Simulation summary

[DFT (PBEsol)] NbHfS4, sheet, -1.2% uniaxial strain along the shortest lattice vector: lattice constant a = 3.394 Å, lattice constant b = 6.003 Å, mean distance to the nearest neighbour = 2.475 Å, height between the outermost atoms = 3.027 Å, shortest distance from S to its first shell of neighbours = 2.468 Å, longest distance from S to its first shell of neighbours = 2.518 Å
[DFT-LDA] WO3 (space group Cmcm, No. 63): volume = 13.6 Å³/atom; vs expt.: WO3 (P21/c): volume = 13.24 Å³/atom (diffraction)
[PET-OMat-S (machine-learned potential)] Cd2SnGeAs4 (space group P1): energy of formation = -0.06 eV/atom
[r2SCAN meta-GGA] anhydrite (CaSO4): energy of formation = -2.40 eV/atom; vs expt.: formation enthalpy = -2.475 eV/atom (anhydrite, 298 K)
[rev-vdW-DF2] ordered Mg0.2Cd0.2Hg0.6Te (space group Imm2, No. 44) (remark: doubtful: it includes the strain energy of another functional's geometry): energy of formation = -0.28 eV/atom
[DFT (PBE)] MgLa4OS6 (space group P63mc, No. 186): energy of formation = -2.27 eV/atom
[PW91] hexagonal close-packed Tl, ε_biax = -1% in the (0001) plane (remark: doubtful: the k-mesh, or the interpolation on it, may be too coarse): volume = 30.5 Å³/atom; vs expt.: unstrained Tl (P63/mmc): volume = 28.04 Å³/atom (5 K, diffraction)
[PET-OMat-S+D3(BJ) (machine-learned potential)] S (space group P3121): lowest optical phonon at the zone centre (negative if imaginary) = 136.5 cm⁻¹
[GW (G₀W₀@PBE)] hexagonal GaP: computed smallest direct gap = 2.047 eV; vs expt.: GaP (wurtzite, P63mc): band gap = 2.13 eV (nanostructure, 4 K)
[PET-OMat-S (machine-learned potential)] ReVNb2 (space group P2/m, No. 10), ε_[010] = +1%, uniaxial (remark: without LO-TO splitting): top optical phonon = 281 cm-1
[DFT (PBE)] clausthalite (PbSe): mean electron mass = 0.13 m_e; vs expt.: electron mass = 0.07 m_e (300 K)
[DFT-LDA] In3P2As (space group P3m1, No. 156) (remark: without LO-TO splitting): top optical phonon = 328 cm-1